## PbBi5 [P-62m], under an applied pressure of 1.5 GPa
r2SCAN meta-GGA results
remark: doubtful
density of states within about 0.2 eV of the Fermi level: 0.524 states/eV per atom

## V3Fe3Co2 [P-4m2], biaxial ε∥ = -0.5%, (001) plane
DFT-LDA results
density of states within about 0.2 eV of the Fermi level: 1.155 states/eV per atom
spin polarisation near the Fermi level: -12.65 %
largest spin moment on one atom: 2.002 μB
energy relative to the unstrained cell: 0.590 meV/atom
mean in-plane stress, positive in tension: -1.395 GPa

## Pb2BiTaO6 [P4/mmm]
DFT (PBE) results
density of states within about 0.2 eV of the Fermi level: 0.194 states/eV per atom

## LaCo2Si [R-3m]
DFT (PBEsol) results
density of states within about 0.2 eV of the Fermi level: 0.849 states/eV per atom
mean Fermi velocity: 2.587 10⁵ m/s

## CaCuP [P6_3/mmc], biaxial ε∥ = -1%, (0001) plane
DFT (PBEsol) results
density of states within about 0.2 eV of the Fermi level: 0.188 states/eV per atom
energy relative to the unstrained cell: 2.843 meV/atom

## MnP-type WP [Pnma], -0.5% uniaxial strain along [100]
DFT (PBE) results
density of states within about 0.2 eV of the Fermi level: 0.413 states/eV per atom
energy relative to the unstrained cell: 0.265 meV/atom
uniaxial stress, positive in tension: -1.206 GPa

## C15 ZrFe2
optB88-vdW results
density of states within about 0.2 eV of the Fermi level: 1.028 states/eV per atom
spin polarisation near the Fermi level: -19.12 %
largest spin moment on one atom: 1.641 μB
lab value: ordered moment 2.11 μB (single crystal, for Fe, 4.2 K, polarized and unpolarized neutron diffraction)

## ZrNBr [Cmmm], under an applied pressure of 6 GPa
DFT-LDA results
density of states within about 0.2 eV of the Fermi level: 0.254 states/eV per atom

## Hf4Al2CN [P-3m1]
DFT (PBE) results
density of states within about 0.2 eV of the Fermi level: 0.332 states/eV per atom

## W3Mo2 [C2/m], -1.6% biaxial strain in the (001) plane
r2SCAN meta-GGA results
density of states within about 0.2 eV of the Fermi level: 0.473 states/eV per atom
energy relative to the unstrained cell: 14.82 meV/atom
mean in-plane stress, positive in tension: -9.450 GPa

## Ti2HfCN2 [I4/mmm]
PW91 results
density of states within about 0.2 eV of the Fermi level: 0.371 states/eV per atom

## W2CuAl5 [P4/mmm], +1.6% biaxial strain in the (110) plane
PBE+SOC results
remark: doubtful
density of states within about 0.2 eV of the Fermi level: 0.135 states/eV per atom

## CuZnSSe [P3m1]
WC results
density of states within about 0.2 eV of the Fermi level: 0.481 states/eV per atom
mean Fermi velocity: 3.895 10⁵ m/s

## Ru5CoSi2Ge [Amm2]
revPBE results
density of states within about 0.2 eV of the Fermi level: 0.815 states/eV per atom
spin polarisation near the Fermi level: 16.05 %
largest spin moment on one atom: 0.868 μB

## PtAgCuAl [Pmmm], under uniaxial strain of +1.6% in the [010] direction, other dimensions fixed
LAK results
density of states within about 0.2 eV of the Fermi level: 0.332 states/eV per atom
mean Fermi velocity: 7.983 10⁵ m/s

## GeSb2S4 [R-3m], biaxial ε∥ = -1%, (0001) plane
rVV10 results
density of states within about 0.2 eV of the Fermi level: 0.405 states/eV per atom
energy relative to the unstrained cell: 1.702 meV/atom
mean in-plane stress, positive in tension: -1.186 GPa